Calculated properties

We ran DFT-PBEsol on Ga substituting for Au in Au2CuSn3 [P63/mmc] (25% Ga) and found that its lattice constant a is 4.329 Å, its lattice constant c is 15.72 Å, its mean distance from the doped site to its 8 nearest neighbours is 2.794 Å and its change in volume per atom is 0.917 %. When Co3Ag [Pm-3m] is calculated with MACE-MPA-0 (machine-learned potential), the shear modulus (Hill average) is 73.41 GPa, the Young's modulus (Hill average) is 192.2 GPa, the highest zone-centre vibration of the computed cell is 222.2 cm⁻¹, the Poisson's ratio (Hill average) is 0.309, the longitudinal speed of sound in a polycrystal is 5.325 km/s and the transverse speed of sound in a polycrystal is 2.801 km/s. We ran PBE+D3(BJ) on a sheet of TaSe2 [P63/mmc] (2 layers) and found that its cleavage energy is 0.58 J/m². We ran DFT-PBEsol on an Al substitutional on Ge (Al_{Ge}) in Sn₃Ge₂SiN₈ [Imm2] (1 in 4) (remark: doubtful: it includes the strain energy of another functional's geometry) and found that its substitution energy is -1.53 eV. We ran DFT-PBEsol on a substitutional Ni impurity (Ni_{Co}) in fcc cobalt (1 in 27) and found that its density of states within about 0.4 eV of the Fermi level is 1.132 states/eV per atom, its spin polarisation near the Fermi level is -62.59 %, its net spin moment of the cell is 42.88 μB and its largest spin moment on one atom is 1.633 μB. We ran DFT-PBEsol on CaSr₂AsBr₃ [P4/mmm] and found that its hole mass (harmonic mean over directions) is 0.324 m_e, its shear modulus (Hill average) is 21.26 GPa, its Young's modulus (Hill average) is 52.80 GPa, its highest zone-centre vibration of the computed cell is 164.3 cm⁻¹, its energy of mixing from Ca3AsBr3 and Sr3AsBr3 in the Pm-3m structure is 15.66 meV/atom and its Poisson's ratio (Hill average) is 0.242. We ran PBE+D3(BJ) on WZ indium phosphide and found that its calculated widest gap near the Fermi level is 0.472 eV and its calculated gap between filled and empty levels is 0.472 eV. As measured, InP (P63mc) has a band gap of 1.42 eV (nanostructure, 300 K, photoluminescence). We ran SevenNet-l3i5 (machine-learned potential) on a B substitutional on N (B_{N}) (next to 2 Ti and 4 Zr) in ordered Zr₀.₅Ti₀.₅N [P2/m] (1 in 16) and found that its substitution energy is 1.86 eV. When Bi₂Na₂SeS₃ [Imm2] is calculated with DFT (LDA), the volume is 22.9 Å³ per atom. We ran DFT-PBE on the (101) face of NiCoSi₄ [P4/mmm] (6.2 Å film) (remark: doubtful: it includes the strain energy of another functional's geometry) and found that its surface energy is 1.28 J/m². When a Ga substitutional on Ge (Ga_{Ge}) (4-fold site) in RhLaGe₃ [I4mm] (1 in 15) is calculated with WC, the density of states within about 0.4 eV of the Fermi level is 0.322 states/eV per atom. When a freestanding sheet of ordered CdI₁.₅Cl₀.₅ is calculated with DFT-r2SCAN, the electron affinity is 3.94 eV. When vanadium dioxide(R) is calculated with DFT (LDA), the net magnetic moment is 0.32 μB per atom. When a neutral Ga vacancy (V_{Ga}) (site 4 of 4) in AlGa₂As₃ [P1] (24-atom cell, from the pure elements) is calculated with DFT-PBE (remark: doubtful: it includes the strain energy of another functional's geometry), the formation energy is 3.03 eV. When a Ta substitutional on Zr (Ta_{Zr}) in ZrGeO₄ (zirconium germanate) [I4̄m2] (1 in 5) is calculated with DFT (LDA), the lattice constant a is 3.809 Å, the lattice constant c is 10.17 Å, the mean distance from the doped site to its 6 nearest neighbours is 1.977 Å and the change in volume per atom is 0.846 %. We ran DFT-r2SCAN on ordered PdGe₀.₅Si₀.₅ [Pmn2₁] and found that its density of states within about 0.2 eV of the Fermi level is 0.251 states/eV per atom. We ran DFT-PBEsol on a freestanding sheet of t-barium tetrafluorostannate (1 layer) and found that its ionization potential is 5.61 eV. We ran MACE-MPA-0 (machine-learned potential) on YNbO4 [P21] (remark: without LO-TO splitting) and found that its highest zone-center phonon frequency is 721 cm⁻¹. In experiments on YNbO4 (M fergusonite (monoclinic), C2/c), the highest zone-centre phonon is 832 cm⁻¹ (Raman-active modes only, Raman spectroscopy). When LiGaO₂ (lithium gallate) [P4₁2₁2] is calculated with HSE06@PBE, the calculated band gap is 5.04 eV. Experiment gives LiGaO2 (Pna21) a band gap of 5.6 eV (powder, optical band gap). We ran PBE+D3(BJ) on Zr3S4Se2 [C2/m] and found that its mean spacing of the layers is 5.854 Å. We ran r2SCAN+rVV10 on a neutral Te-on-Sb antisite (Te_{Sb}) (site 2 of 4) in SnGe₂Sb₆S₃Te₉ [Cm] (42-atom cell, from the pure elements) and found that its formation energy is 1.14 eV. We ran Stillinger-Weber (force field) on Zn₃SeTe₂ [Imm2] and found that its volume is 26.4 Å³ per atom. When LiNa₃C₂O₆ [Cm] is calculated with DFT-r2SCAN (remark: doubtful: it includes the strain energy of another functional's geometry), the energy of mixing from Na2CO3 and Li2CO3 in the C2/m structure is 27.11 meV/atom. We ran DFT-PBE on the (100) surface of B3N2As [C2/m] (5.4 Å film) and found that its density of states within about 0.2 eV of the Fermi level is 0.081 states/eV per atom.